At the PET-OMAD-S (machine-learned potential) level, B1 hafnium carbide (ε_[001] = -3%, uniaxial) (remark: without LO-TO splitting) shows a highest-frequency Γ mode without LO–TO splitting of 513 cm⁻¹.
At the DFT-PBEsol level, CrB-type niobium monoboride (ε_[010] = +0.5%, uniaxial) shows a density of electronic states g(E) within roughly 0.2 eV on either side of the Fermi level of 0.240 states/eV per atom, a mean Fermi velocity ⟨vF⟩ of 5.930 10⁵ m/s, an unscreened plasma energy averaged over polarisation directions of 4.855 eV, a product of resistivity and electron mean free path, averaged over directions of 14.03 10⁻¹⁶ Ω m², a strain energy Es of 0.434 meV/atom and an applied uniaxial stress (σ > 0 for tension) of 2.467 GPa.
According to PBE+D3(BJ), hexagonal H2CdO2 (-2.4% (0001) biaxial strain) has a lattice parameter a of 3.471 Å, a unit-cell parameter c of 4.686 Å, a ρ_calc of 4.972 g/cm³, an average distance from each atom to its closest neighbor of 1.248 Å and a lattice strain Δd/d0 of the (0001) planes of 2.041 %. In the lab, unstrained H2CdO2 (CdI2 type, P-3m1) shows a = 3.48, c = 4.67 Å. In the lab, unstrained H2CdO2 (P-3m1) shows a density of 4.79 g/cm³ (given as specific gravity).
According to DFT-PBEsol, SnGeSi4 (I-4m2) (+3% (001) biaxial strain) has a lattice parameter a of 4.109 Å, a unit-cell parameter c of 16.58 Å, a ρ_calc of 3.603 g/cm³, an average distance from each atom to its closest neighbor of 2.445 Å, a shortest Sn nearest-neighbour distance of 2.572 Å and a maximum first-shell bond length around tin of 2.572 Å.
At the DFT-PBE level, WTaN2 (P3m1) (remark: doubtful: it includes the strain energy of another functional's geometry) shows a formation energy per atom of -0.5 eV per atom.
According to DFT-PBEsol, fcc technetium has an atomic volume of 14 Å³ per atom. Experimentally, Tc (P63/mmc) has a volume of 14.30 Å³/atom (diffraction).
According to DFT-PBEsol, AgCu2Sb (P-6m2) has a minimum optical phonon frequency ω_min at the Γ point (imaginary modes negative) of 87.15 cm⁻¹.
According to DFT-PBEsol, AlB2-type niobium diboride (P6/mmm) (+2% (11-20) biaxial strain) has a minimum optical phonon frequency ω_min at the Γ point (imaginary modes negative) of 386.7 cm⁻¹, an e-ph coupling constant of 0.753 and an electron mean free path at 300 K of 6.407 nm. Experimentally, unstrained NbB2 (P6/mmm) has an electron–phonon coupling constant of 0.36 (polycrystal, by McMillan's formula, McMillan formula from calorimetric Tc and Debye temperature).
According to DFT-PBEsol, HfNbN2 (P-6m2) has a formation energy per atom of -1.4 eV per atom.
According to DFT-PBE, scandium monogermanide (ScGe) (Cmcm) has a density of electronic states g(E) within roughly 0.2 eV on either side of the Fermi level of 0.515 states/eV per atom.
At the DFT (r2SCAN) level, rock-salt lutetium monosulfide (Fm-3m) (+0.75% (001) biaxial strain) shows a basal-plane ρλ of 9.652 10⁻¹⁶ Ω m², an out-of-plane (c-axis) ρλ product of 9.188 10⁻¹⁶ Ω m², a strain energy Es of 2.003 meV/atom and a mean biaxial stress (tension positive) of 2.107 GPa.
At the DFT-PBE level, Hg4SeS3 (P-43m) shows a HgS–HgSe mixing energy (F-43m endmembers as reference) of 3.909 meV/atom.
At the DFT-PBEsol level, rutile-type silica (ε_[110] = +1%, uniaxial) shows a minimum optical phonon frequency ω_min at the Γ point (imaginary modes negative) of 218.1 cm⁻¹, a Tr(κL)/3 at 300 K of 71.68 W/m-K, a κph(300 K) perpendicular to the c axis of 54.31 W/m-K, a lattice contribution to the c-axis thermal conductivity at 300 K of 106.4 W/m-K and an isotopically pure lattice thermal conductivity κ_pure at 300 K, averaged over x, y and z of 73.05 W/m-K. In experiments on unstrained SiO2 (P42/mnm), the thermal conductivity is 80 W/(m K) (single crystal, 295 K, time-domain thermoreflectance).
According to DFT (LDA), CdHgS2 (P-4m2) has a HgS–CdS mixing energy (F-43m endmembers as reference) of 4.054 meV/atom.
According to optB88-vdW, silver aluminum telluride (AgAlTe2) (I-42d) has a harmonic mean of the directional hole effective masses of 0.255 m₀.
According to GW (G0W0@PBEsol), TiPdSi (F-43m) (at the lattice parameters of HfPdSi) has a calculated Eg of 0.8 eV.
At the MACE-MPA-0 (machine-learned potential) level, CaGaSiH (P3m1) (+3% biaxial strain in the (0001) plane) (remark: without LO-TO splitting) shows a highest-frequency Γ mode without LO–TO splitting of 1193 cm⁻¹.
At the WC level, GaAlP2 (P-4m2) (+1% (001) biaxial strain) shows an atomic volume of 21 Å³ per atom.
At the MEAM (force field) level, Pt2Al3 (P-3m1) (ε_[0001] = -0.5%, uniaxial) shows an atomic volume of 16 Å³ per atom.
According to PBEsol+SOC, RhO2 (P42/mnm) (-4.5% biaxial strain in the (110) plane, other dimensions held) has a density of electronic states g(E) within roughly 0.2 eV on either side of the Fermi level of 0.512 states/eV per atom.
According to DFT-PBEsol, rock-salt scandium monosulfide (P = 8 GPa) (remark: doubtful) has an e-ph coupling constant of 0.604. In experiments on ScS (rocksalt, Fm-3m) at ambient pressure, the electron–phonon coupling constant is 0.61 (ceramic, by McMillan's formula, specific heat with McMillan formula).
According to DFT-PBEsol, perovskite Ti3AlC has a formation energy per atom of -0.6 eV per atom.
At the DFT-PBEsol level, WMoAgAl5 (P4/mmm) shows an atomic volume of 15 Å³ per atom.
At the DFT-PBEsol level, Na4ICl3 (Pm-3m) shows an incompressibility of 22 GPa.